We ran PBEsol on a Ba_i (q = 0) center in rhombohedral BaTl2Cr2O8 in R-3m (relative to the pure elements, supercell of 26 atoms) and found that its formation energy E_f is 0.03 eV.
When tetragonal Y4InS3 in I4/mmm is calculated with HSE06, the elastic stiffness constant C33 is 195.0 GPa, the elastic stiffness constant C44 is 33.87 GPa, the maximum zone-centre vibrational frequency of the computational cell is 287.3 cm-1, the νH is 0.241, the longitudinal wave speed cL in a polycrystal is 5.347 km/s and the polycrystalline transverse sound velocity is 3.122 km/s.
We ran rev-vdW-DF2 on the (001) face of orthorhombic La2PtPd2 in Immm (12.1 Å slab) and found that its density of states within about 0.2 eV of the Fermi energy is 0.684 states/eV per atom.
When a Vac_Au (q = 0) center in monoclinic LiAuP2 in Cc (supercell of 32 atoms) is calculated with HSE06, the calculated maximum gap around the Fermi energy is 0.547 eV and the calculated energy gap between occupied and unoccupied states is 0.000 eV.
When a P_i (q = 0) center in rhombohedral In4Ga3P2As5 in R3m (supercell of 42 atoms) is calculated with LDA (remark: doubtful: the moment doesn't fit the electron count, so bands are partly filled on this k-mesh), the calculated energy gap between occupied and unoccupied states is 0.000 eV.
When a Cu_Au center in hexagonal Mg3Au in P63cm (1 in every 6 substituted) is calculated with r2SCAN, the length of lattice vector a is 8.018 angstrom, the c-axis lattice parameter is 8.505 angstrom, the mean dopant-site bond length (CN = 11) is 2.903 angstrom and the relative change in volume per atom is -0.768 %.
When a Vac_Ga (q = 0) center (site 2 of 3) in rhombohedral InGa3Al3P7 in R3m (supercell of 42 atoms) is calculated with r²SCAN+rVV10 (remark: doubtful), the M_tot per cell is 1 μB.
When As substituting for S (2-fold site) in NaH2S2O4 in C2 (1 in 8) is calculated with PET-OMat-S (machine-learned potential), the substitution energy E_sub is 0.95 eV.
We ran r2SCAN on a Rh_Cu center in tetragonal CaCuO2 in P4/mmm (1 in every 8 substituted) and found that its largest atomic spin magnetic moment is 0.714 μB.
We ran DD-RSH-CAM on a Cd_Zn (q = 0) center (site 1 of 4) in orthorhombic ordered Cd0.375Zn0.625Te in Pmm2 (supercell of 32 atoms) and found that its calculated maximum gap around the Fermi energy is 2.215 eV and its calculated energy gap between occupied and unoccupied states is 2.215 eV.
Experiment gives bulk SnSe (orthorhombic layered (GeS type), Pnma) a band gap of 0.8 eV (single crystal, 300 K, optical reflectance). We ran MS1 on the (001) surface of rock-salt SnSe in Fm-3m (14.9 Å film) (remark: doubtful: the gap is so narrow that the bands may be crossed or inverted) and found that its calculated band gap is 0.10 eV.
We ran HSE06 on a Cl_Br center in rhombohedral CsBrF6 in R-3m (1 in every 4 substituted) and found that its calculated maximum gap around the Fermi energy is 4.600 eV and its calculated energy gap between occupied and unoccupied states is 4.600 eV.
We ran MS0 on BaSnO2 in Pmmn and found that its E_form is -2.07 eV/atom.
We ran PBEsol on orthorhombic FeIrB in Fdd2 and found that its bulk modulus B0 is 230 GPa.
When the (100) face of monoclinic Ru2Rh3Pt4 in C2/m (21.8 Å slab) is calculated with HSE06, the density of states within about 0.2 eV of the Fermi energy is 0.934 states/eV per atom.
When the (100) face of tetragonal MgTl2SiSe4 in I-42m (11.9 Å slab) is calculated with LAK, the EA is 4.76 eV.